Simulation summary

compound & symmetry & case & theory & remark & computed VBM–CBM gap [eV] & experimental value \\
\hline
β-Cl$_2$Mg & P-3m1 & - & LDA & - & 5.10 & Cl2Mg (R-3m): band gap = 7.5 eV (estimated from Cl K X-ray emission and absorption spectra) \\
BiSb3Te6 & - & sheet & PBE & - & 0.58 & - \\
AsCd$_2$RbS & I-4m2 & - & mBJ+SOC & - & 0.84 & - \\
dolomite C$_2$CaMgO$_6$ & R-3 & (0001) in-plane biaxial strain of -2.4% & r2SCAN+rVV10 & - & 5.73 & - \\
CoMoSi & P-62m & P = 3 GPa & PBEsol & - & 0.00 & - \\
HfO$_6$SnSr$_2$ & P4/mmm & - & PBE & - & 3.04 & - \\
YGaN2 & R-3m & - & B3LYP & - & 3.14 & - \\
Al$_2$GaInO$_8$Zn$_2$ & Pm & - & PBE0@PBE & doubtful: the step to a band edge, which was taken from another method's bands, may not hold here & 4.35 & - \\